Computed values

r2SCAN meta-GGA run on HfZr₃Cu₄ intermetallic [P4mm, #99] finished: mean atomic volume = 17.1 A^3/atom
HSE06 hybrid DFT run on BiCd₂BF₄ [I-4, #82] finished: mean atomic volume = 25.4 A^3/atom
r2SCAN meta-GGA run on C5A3 [Cmc2₁, #36] finished: mean atomic volume = 12.7 A^3/atom; vs experiment: volume = 12.70 Å³/atom (diffraction)
r²SCAN+rVV10 run on bismuth indium sulfide (BiIn₂S₄) [P4/nnc, #126] finished: mean atomic volume = 27.0 A^3/atom
HSE06 hybrid DFT run on magnesium palladium oxide (Mg₆PdO₈) [Fm-3m, #225] finished: mean atomic volume = 10.0 A^3/atom
r2SCAN meta-GGA run on aluminum boride (Al₃B₅) [R-3m, #166] finished: mean atomic volume = 9.2 A^3/atom
r2SCAN meta-GGA run on V6PtBe [Pm-3] finished: mean atomic volume = 13.0 A^3/atom
r2SCAN meta-GGA run on LiPt₄InBi₃ intermetallic [P-6m2, #187] finished: mean atomic volume = 20.6 A^3/atom